First-principles data

Crystal	Symmetry	Case	Functional	Remark	Work function [eV]	measured
monoclinic WNbSi₄(100)	C2/m, no. 12	4.0 Å thick film	DFT-PBEsol	-	4.39	-
GeCrTe₃	-	neutral chromium monovacancy (V_Cr) in a sheet, supercell size: 30 atoms	DFT-PBEsol	-	5.08	-
Nb2CP	P63/mmc	(11-20) surface, 6.5 Å film	rev-vdW-DF2	-	4.46	-
orthorhombic PbHf₂Si(100)	Pmn2₁, no. 31	7.9 Å thick film	r2SCAN+rVV10	-	3.93	-
CoNiCu	I4mm	(110) surface, 3.5 Å film	DFT-PBE	-	4.61	-
monoclinic ZrHfCo₄Si₄(010)	C2/m, no. 12	5.5 Å thick film	DFT-r2SCAN	-	4.54	-
2H-NbSe2	P63/mmc	sheet, 2 layers	DFT (LDA)	-	5.84	NbSe2 (P63/mmc): work function = 5.9 eV
orthorhombic MoSiO₄(100)	Cmmm, no. 65	6.3 Å thick film	DFT-PBE	doubtful	5.69	-
trigonal CuAl₂(101̄0)	P3̄m1, no. 164	12.3 Å thick film	DFT-r2SCAN	-	4.16	-
dhcp Pd	P63/mmc	(0001) surface, 15.8 Å film	DFT-PBEsol	-	5.39	Pd (Fm-3m): work function = 5.12 eV (given as chemical potential of solid metal)
cubic SnPtS(001)	P2₁3, no. 198	12.2 Å thick film	DFT-PBE	-	4.49	-
Hf4ZrN5	Immm	(010) surface, 4.5 Å film	DFT-r2SCAN	-	2.78	-
tetragonal Hf₂CN(110)	P4/mmm, no. 123	4.5 Å thick film	DFT-PBEsol	-	2.63	-
orthorhombic Co₂MoVSi₂(100)	Pmn2₁, no. 31	7.1 Å thick film	DFT-PBEsol	-	4.76	-
MoWSe₄	-	antimony substitutional on tungsten (Sb_W) in a sheet, 1/6 substitution	DFT-PBE	-	5.00	-
rock-salt YSb(001)	Fm3̄m, no. 225	12.2 Å thick film	DFT-PBE	-	4.25	-
monoclinic VHfTe₄	P2/m, no. 10	2D sheet, 1-layer	PBE+D3(BJ)	-	4.80	-
ZrVSe2Te2	Pm	sheet, 1 layer	DFT (LDA)	doubtful	5.10	-
tetragonal Hf₃Si₂(100)	P4/mbm, no. 127	14.0 Å thick film	DFT-r2SCAN	-	3.87	-
monoclinic Sn₂Cd₂Ni₃(001)	C2/m, no. 12	14.7 Å thick film	DFT-r2SCAN	-	4.24	-
AlAs	-	(001)-oriented slab, ca. 8 Å thick	DFT-PBE	-	4.71	-
Sn₂TiS₃Se₃	-	2D sheet	rev-vdW-DF2	doubtful	6.05	-
NiAs-type PdSb(101̄0)	-	7.0 Å thick film	DFT-PBE	-	4.59	-
ThSi2-type BaGe₂(110)	I4₁/amd, no. 141	8.4 Å thick film	DFT-r2SCAN	-	3.18	-
A7 Sb(0001)	-	11.0 Å thick film	DFT (LDA)	doubtful	4.58	Sb (rhombohedral, R-3m): work function = 4.6 eV
ZrS	P4/nmm	(001) surface, 10.7 Å film	DFT (LDA)	-	3.55	-
monoclinic PtCoGeSi(100)	P2₁, no. 4	4.8 Å thick film	optB86b-vdW	-	4.97	-
ZrSnSe4	-	sheet	DFT-PBE	-	5.96	-
monoclinic CuNi(100)	C2/m, no. 12	4.0 Å thick film	revPBE	-	4.86	-
TaS₂	-	2D sheet	revPBE	-	5.80	-
TiMo	Cmmm	(010) surface, 4.7 Å film	DFT (LDA)	-	4.81	-
tetragonal Pd₂CaAs₂(100)	I4/mmm, no. 139	6.4 Å thick film	DFT (LDA)	doubtful	4.26	-